D022 TaPd3 by DFT (PBEsol) => heat of formation -0.53 eV per atom; vs expt.: formation enthalpy = -144.4 kJ/mol, or -0.3742 eV/atom (direct synthesis calorimetry at 1473 K)
chalcostibite CuSbS2 [Pnma, no. 62] by r2SCAN-L => heat of formation -0.30 eV per atom; vs expt.: formation enthalpy = -127 kJ/mol, or -0.329 eV per atom (at 298 K, by electromotive force measurements)
Na2In2GeS6 [Cc] by r2SCAN+rVV10 => heat of formation -0.92 eV per atom
chalcopyrite CdSiAs2 by BEEF-vdW => heat of formation -0.11 eV per atom; vs expt.: formation enthalpy = -74.5 kJ/mol
α-Fe2O3 [R-3c] by r2SCAN+D3 => heat of formation -1.70 eV per atom; vs expt.: formation enthalpy = -824.2 kJ/mol
CuAl2O4 spinel by r2SCAN+D4 => heat of formation -2.56 eV per atom; vs expt.: formation enthalpy = -1824 kJ/mol (powder, DSC of the reaction with CO)
orthorhombic BaV2O6·H2O [P2_12_12_1, no. 19] by r2SCAN+D4 => heat of formation -2.43 eV per atom
Zr2Ag [I4/mmm] by BLYP => heat of formation -0.13 eV per atom